Simulation summary

We ran MACE-MPA-0 (machine-learned potential) on Ta2RuAl5 (P4/mmm) and found that its compression modulus is 173 GPa. When B2PSb (R3m) (+3% biaxial strain in the (0001) plane, other dimensions held) is calculated with MACE-MPA-0+D3(BJ) (machine-learned potential) (remark: without LO-TO splitting), the highest phonon wavenumber at q = 0 (without LO–TO splitting) is 546 1/cm. We ran DFT-LDA on LiSbTe2 (R-3m) and found that its θD from the mean sound velocity is 219.6 K. When HfMoTi2N4 (P4mm) is calculated with GGA-PBE, the calculated energy gap is 0.00 eV. We ran GGA-PBEsol on HfNbC2 (P4/mmm) and found that its bulk resistivity × MFP, directional mean is 9.988 10⁻¹⁶ Ω m², its resistivity–mean free path product in the basal plane is 10.56 10⁻¹⁶ Ω m², its c-axis resistivity scaling figure of merit (ρ0λ) is 9.013 10⁻¹⁶ Ω m², its Voigt-Reuss-Hill Poisson ratio ν_VRH is 0.208, its polycrystalline longitudinal elastic wave velocity vl is 7.264 km/s and its isotropic aggregate VS is 4.410 km/s. When InGaAlP3 (P3m1) (+1.6% uniaxial strain along [0001]) is calculated with GGA-PBE, the average electron effective mass is 0.12 mₑ. We ran vdW-DF-cx on TaWMoIr (F-43m) and found that its cell volume per atom is 15.8 Å³ per atom. When B2 ScCu is calculated with GGA-PBEsol, the D(E) averaged from about 0.4 eV below to about 0.4 eV above EF is 0.818 states/eV per atom, the G_VRH is 43.65 GPa, the VRH-averaged elastic modulus E is 114.2 GPa, the C11 is 143.1 GPa, the C12 is 77.57 GPa and the C44 is 52.88 GPa. When hcp magnesium (P63/mmc) is calculated with PBE+D3 (remark: doubtful), the average Fermi velocity is 9.160 10⁵ m/s. We ran GGA-PBEsol on magnesium silicide (Fm-3m) (+3% uniaxial strain along [111]) and found that its lattice parameter along the a axis is 6.367 angstrom, its calculated density is 1.975 g/cm3, its avg. NN distance rNN is 2.738 angstrom, its minimum distance from Mg to its nearest neighbors is 2.738 angstrom, its longest Mg–X distance (X = first-shell neighbor) is 2.813 angstrom and its mean ε_trans is -0.502 %. As measured, unstrained Mg2Si (Fm-3m) has a density of 1.98 g/cm³ (300 K). As measured, unstrained Mg2Si (cubic, Fm-3m) has a = 6.338 Å. When MgPb3S4 (Pm-3m) is calculated with MACE-MPA-0 (machine-learned potential), the compression modulus is 53 GPa. When L1₂-ordered AgPt3 is calculated with LAK (remark: doubtful), the ΔH_mix from the Fm-3m end members Pt and Ag is -6.106 meV atom⁻¹. We ran GGA-PBEsol on zinc blende ZnS (F-43m) (-3% biaxial strain in the (001) plane) and found that its cell volume per atom is 18.7 Å³ per atom. Experiment gives unstrained ZnS (F-43m) a volume of 19.84 Å³/atom (diffraction). When La2O2Te (I4/mmm) (+3% biaxial strain in the (001) plane) is calculated with GGA-PBEsol, the perpendicular strain ε⊥ along the (001) normal is -2.468 %. When B2NAs (P-4m2) (+1% biaxial strain in the (100) plane) is calculated with GGA-PBE, the ΔE vs. the undeformed cell is 2.929 meV atom⁻¹ and the average in-plane stress (σxx + σyy)/2 (tensile > 0) is 4.791 GPa. When Al2PSb (P-4m2) is calculated with GW (G0W0 from LDA), the calculated Eg^dir is 1.026 eV. We ran GW (G0W0 from PBE) on Mg3Sb2 (P-3m1) (at 1 GPa) and found that its calculated Eg^dir is 1.712 eV. We ran PBEsol+D3(BJ) on Zn3S2Se (I-4m2) and found that its average electron effective mass is 0.14 mₑ. We ran GGA-PBEsol on ScAlRh2 (P4/mmm) and found that its compression modulus is 180 GPa. We ran r²SCAN on NbTiN2 (P-6m2) and found that its frequency of the lowest Γ-point optical mode (negative values denote imaginary frequencies) is 192.3 1/cm, its phonon-limited in-plane resistivity ρab at 300 K is 54.55 uOhm cm, its ρph(300 K) along c is 23.10 uOhm cm, its EPC constant λ is 0.662 and its mean free path of electrons at 300 K is 3.640 nm. We ran GLLB-SC on GaBP2 (P-4m2) (at 3 GPa) and found that its calculated energy gap is 0.58 eV. We ran PET-MAD-S 1.6 (machine-learned potential) on yttrium hexaboride (Pm-3m) (+1.5% biaxial strain in the (001) plane) and found that its ΔE vs. the undeformed cell is 6.013 meV atom⁻¹ and its average in-plane stress (σxx + σyy)/2 (tensile > 0) is 6.504 GPa. We ran GGA-PBE on 2H-SiGe (-2.4% biaxial strain in the (0001) plane) and found that its average electron effective mass is 0.26 mₑ. When Cs3KF4 (Pm-3m) is calculated with GGA-PBEsol, the cell volume per atom is 25.0 Å³ per atom. We ran PET-OMAD-S (machine-learned potential) on tetragonal barium tungstate and found that its cell volume per atom is 16.5 Å³ per atom. We ran GGA-PBEsol on NaCl-type lithium iodide (-1.5% biaxial strain in the (001) plane) and found that its calculated Eg^dir is 4.405 eV. In the lab, unstrained LiI (NaCl structure, Fm-3m) shows a band gap of 6.1 eV. When cubic diamond (carbon) is calculated with GGA-PBEsol, the G_VRH is 526.7 GPa, the VRH-averaged elastic modulus E is 1137 GPa, the C11 is 1069 GPa, the C12 is 141.8 GPa, the C44 is 573.6 GPa and the largest normal-mode wavenumber at the simulation cell's Brillouin-zone center is 1306 1/cm. Experiment gives it a shear modulus of 532.6 GPa (diamond, single crystal, GHz-ultrasonic interferometry), a Young's modulus of 1200 GPa (diamond, approximate value), a C11 of 1076 GPa (diamond, single crystal, 293 K, ultrasonic), a C12 of 125 GPa (cubic, single crystal) and a C44 of 550 GPa (diamond, single crystal, 298 K). When barium hydride iodide (P4/nmm) is calculated with GGA-PBE, the calculated energy gap is 2.82 eV. We ran GGA-PBEsol on AuAg2Sn (P3m1) (remark: doubtful) and found that its average Fermi velocity is 11.74 10⁵ m/s. When NiAs-type PtSb (P63/mmc) is calculated with r²SCAN, the C13 is 102.2 GPa, the C33 is 242.3 GPa, the C44 is 27.25 GPa, the directionally averaged bare plasma frequency is 6.485 eV, the basal-plane Drude plasma energy ħω_p is 6.524 eV and the Drude plasma frequency for light polarized along c is 6.406 eV. When Nb2SiAs (P63/mmc) is calculated with GGA-PBEsol, the enthalpy of formation is -0.51 eV per atom. When BaPb2P2 (P-3m1) is calculated with GGA-PBEsol (remark: without LO-TO splitting), the highest phonon wavenumber at q = 0 (without LO–TO splitting) is 220 1/cm.